{"formula": "Al₂MgO₄ spinel", "xc": "an optimally tuned hybrid", "calculated bandgap [eV]": 8.98}
{"formula": "AlAsSe₃", "sg": "Cmc2₁", "xc": "HSE06 hybrid DFT", "calculated bandgap [eV]": 1.43}
{"formula": "SnO₂", "sg": "I4̄2d", "xc": "HSE06 hybrid DFT", "calculated bandgap [eV]": 4.01, "observed": "SnO2 (tetragonal): band gap 3.6 eV (bulk value)"}
{"formula": "SrPbMnS4", "sg": "Fdd2", "xc": "r2SCAN+U", "calculated bandgap [eV]": 1.46}
{"formula": "MnBa₂TeO₆", "sg": "Fm3̄m", "xc": "r2SCAN meta-GGA", "calculated bandgap [eV]": 0.88}
{"formula": "Fe₃Mn", "sg": "P4/mmm", "xc": "r2SCAN meta-GGA", "calculated bandgap [eV]": 0.00}
{"formula": "Zn5SeS4", "sg": "P3m1", "xc": "HSE06 hybrid DFT", "calculated bandgap [eV]": 2.79}
{"formula": "In₅Y₃O₁₂", "sg": "Ia3̄d", "xc": "GW (G0W0 from r2SCAN)", "calculated bandgap [eV]": 3.90}
{"formula": "1T-HfS₂", "sg": "P3̄m1", "xc": "rev-vdW-DF2", "calculated bandgap [eV]": 0.91, "observed": "band gap 1.96 eV (1T octahedral layered)"}
{"formula": "Sn₂HgMgP₄", "sg": "I4̄", "xc": "DD-RSH-CAM with spin-orbit coupling", "calculated bandgap [eV]": 1.29}
{"formula": "As8S3", "sg": "R32", "xc": "HSE06 hybrid DFT", "calculated bandgap [eV]": 2.56}
{"formula": "Rb₃BS₃", "sg": "P2₁/c", "xc": "r2SCAN+rVV10", "calculated bandgap [eV]": 2.97}
{"formula": "WTbB₄", "sg": "Pbam", "xc": "HSE06 hybrid DFT", "remark": "4f levels left out", "calculated bandgap [eV]": 0.37}
{"formula": "Mn₃Na₂O₇", "sg": "P1̄", "xc": "r2SCAN meta-GGA", "calculated bandgap [eV]": 2.03}
{"formula": "NaLaC₂O₆", "sg": "Pmc2₁", "xc": "HSE06 hybrid DFT", "calculated bandgap [eV]": 6.69}
{"formula": "GaInAg₂Te₄", "sg": "I4̄", "xc": "GW (G0W0 from HSE06)", "calculated bandgap [eV]": 1.32, "observed": "AgGa0.5In0.5Te2 (alloy, I-42d): band gap 1.12 eV (film, 295 K, optical absorption edge)"}
{"formula": "Co₂YB₆", "sg": "Immm", "xc": "r2SCAN meta-GGA", "calculated bandgap [eV]": 0.00}
{"formula": "scheelite-type TcKO₄", "xc": "r2SCAN meta-GGA", "calculated bandgap [eV]": 3.73}
{"formula": "SnRb₂O₂", "sg": "P2₁2₁2₁", "xc": "HSE06 hybrid DFT", "calculated bandgap [eV]": 3.02}
{"formula": "double perovskite TaScCa₂O₆", "xc": "HSE06 hybrid DFT", "calculated bandgap [eV]": 5.46}
{"formula": "ordered In₀.₇₅Ga₀.₂₅Te", "sg": "I4̄2m", "xc": "r2SCAN+rVV10", "calculated bandgap [eV]": 0.00}
{"formula": "Ba2Sr(CO3)3", "sg": "P63mc", "xc": "r2SCAN meta-GGA", "calculated bandgap [eV]": 4.88}
{"formula": "FeMn₃Ge₄", "sg": "R3", "xc": "r2SCAN meta-GGA", "calculated bandgap [eV]": 0.00}
{"formula": "Ga₂Cu₂Te₃Se", "sg": "C2", "xc": "HSE06+D3", "calculated bandgap [eV]": 1.51}
{"formula": "zincblende InSb", "sg": "F4̄3m", "xc": "r2SCAN+rVV10", "calculated bandgap [eV]": 0.11, "observed": "band gap 0.17 eV (zincblende, 300 K)"}
{"formula": "CaZnF4", "sg": "I41/a", "xc": "HSE06 hybrid DFT", "calculated bandgap [eV]": 7.76}
{"formula": "Li₂SiSe₃", "sg": "Cmc2₁", "xc": "HSE06 hybrid DFT", "calculated bandgap [eV]": 3.28}
{"formula": "LiSrN", "sg": "P42/mmc", "xc": "r2SCAN meta-GGA", "calculated bandgap [eV]": 0.63}
{"formula": "gamma-Ca₂SiO₄", "xc": "HSE06 hybrid DFT", "calculated bandgap [eV]": 5.93}
{"formula": "monoclinic YO₂H", "xc": "HSE06 hybrid DFT", "calculated bandgap [eV]": 5.78}
{"formula": "Al₁₁O₁₅N", "sg": "P1", "xc": "HSE06 hybrid DFT", "calculated bandgap [eV]": 5.96}
{"formula": "Al₂SiTe", "sg": "Pna2₁", "xc": "r2SCAN meta-GGA", "calculated bandgap [eV]": 1.33}